Computed values

Crystal & Space group & Case & lab value & Functional & Remark & Result \\
\hline
γ-TiCu & P4/nmm & Ta substituting for Ti, 1 in 16 & - & HSE & - & substitution energy 0.28 eV \\
BaSrCrNbO6 & F-43m & - & - & rSCAN & not the ground state; doubtful: the cell and its end members may not have kept one structure & energy of mixing from Ba2CrNbO6 and Sr2CrNbO6 in the Fm-3m structure 6.422 meV/atom \\
RbCaF3 & P4/mbm & - & RbCaF3 (perovskite, Pm-3m): band gap = 10.8 eV (impurity luminescence excitation spectrum) & GGA-PBEsol & - & calculated smallest direct gap 6.709 eV \\
monoclinic Sr2Ru3O8(110) slab & C2/m, no. 12 & 16.2 Å thick layer & - & r²SCAN & - & net moment 0.36 μB/atom \\
tetragonal NaAgIn2Te4 & I-4, no. 82 & - & - & HSE & - & calculated widest gap near the Fermi level 1.432 eV; calculated gap between filled and empty levels 1.432 eV \\
Ag3CuIn4Te8 & P-4 & Tl substituting for In (site 2 of 3), 1 in 8 & - & HSE & doubtful: it includes the strain energy of another functional's geometry & substitution energy 0.82 eV \\
trirutile WV2O6(100) slab & - & 7.0 Å thick layer & - & HSE & doubtful: the run may have ended in a false, metastable or unconverged electronic or spin state & electron affinity 6.27 eV \\
tetragonal Fe2CoSnN & P4/mmm, no. 123 & point defect V(Fe)^0, simulation box of 30 atoms & - & GGA-PBEsol & - & mean outward shift of the defect site's first shell of neighbours 0.025 Å; largest shift of a host atom 0.122 Å \\
monoclinic Mg8YZn4 & C2/m, no. 12 & point defect V(Y)^0, simulation box of 52 atoms & - & AM05 & - & density of states within about 0.4 eV of the Fermi level 0.375 states/eV per atom \\
hexagonal silica & P6322, no. 182 & point defect Re(Si), 1 out of 12 & - & GGA-PBEsol & doubtful: the cell's symmetry or starting geometry may have kept it from a lower structure & substitution energy 8.30 eV \\
monoclinic PdAgO2 & C2/m, no. 12 & point defect V(Pd)^0 (4-fold site), simulation box of 24 atoms & - & optB88-vdW & doubtful: the moment doesn't fit the electron count, so bands are partly filled on this k-mesh & net spin moment of the cell 0.773 μB; largest spin moment on one atom 0.112 μB \\
tetragonal Mn2Fe2Co2GaAl & P-4m2, no. 115 & point defect V(Co)^0, 32-site supercell, all Δμ = 0 relative to the elemental phases & - & r²SCAN & doubtful: it relaxed to a cell whose proportions differ from the given one's by over 8% & defect formation energy 1.64 eV \\
tetragonal AlBN2 & P-4m2, no. 115 & point defect V(N)^0 (next to 2 Al and 2 B), simulation box of 32 atoms & - & r2SCAN0 & - & calculated gap between filled and empty levels 0.000 eV \\
hexagonal Ba2Ag2AsSb(11-20) slab & P-6m2, no. 187 & 4.7 Å thick layer & - & HSE & - & ionization energy 3.82 eV \\
orthorhombic lithium zirconate & Cmmm, no. 65 & - & Li2ZrO3 (C2/c): smallest direct gap = 5.5 eV (powder, UV-vis diffuse reflectance) & r²SCAN & - & calculated band gap 4.07 eV \\
CuPdBiSe3 & P212121 & (010) surface, 11.9 Å film & - & GGA-PBEsol & - & surface energy 0.59 J/m2 \\
orthorhombic Ga2BiSbO8 & Cmmm, no. 65 & point defect V(Bi)^0, simulation box of 48 atoms & - & HISS & - & calculated gap between filled and empty levels 0.017 eV; net spin moment of the cell 5 μB; largest spin moment on one atom 0.798 μB \\
tetragonal Ti4NbAl11 & P4mm, no. 99 & point defect Ta(Nb), 1 out of 4 & - & MS1 & doubtful: it includes the strain energy of another functional's geometry & substitution energy 0.27 eV \\
TiPd2Sn & - & (110) surface slab, t ≈ 9 Å, outermost Pd atoms replaced with Pt & - & DFT-LDA & - & density of states within about 0.2 eV of the Fermi level 0.779 states/eV per atom \\
BaV2O6 & C222 & P substituting for O (site 1 of 5), 1 in 18 & - & vdW-DF2 & - & net spin moment of the cell 1 μB; largest spin moment on one atom 0.360 μB \\
CsCl-type PdAl & - & point defect W(Pd), 1 out of 16 & - & rev-vdW-DF2 & doubtful: it includes the strain energy of another functional's geometry & substitution energy 2.35 eV \\
L12 Pd3Sn & - & point defect Zr(Pd), 1 out of 24 & - & r²SCAN & doubtful & substitution energy -0.46 eV \\
cubic SrLaCoH6 & F-43m, no. 216 & point defect Pd(Co), 1 out of 8 & - & GGA-PBEsol & - & density of states within about 0.4 eV of the Fermi level 0.325 states/eV per atom; spin polarisation near the Fermi level 11.11 %; net spin moment of the cell 5.783 μB; largest spin moment on one atom 0.680 μB \\
tetragonal HfTaC2(100) slab & P4/nmm, no. 129 & 9.6 Å thick layer & - & GGA-PBEsol & - & density of states within about 0.2 eV of the Fermi level 0.362 states/eV per atom \\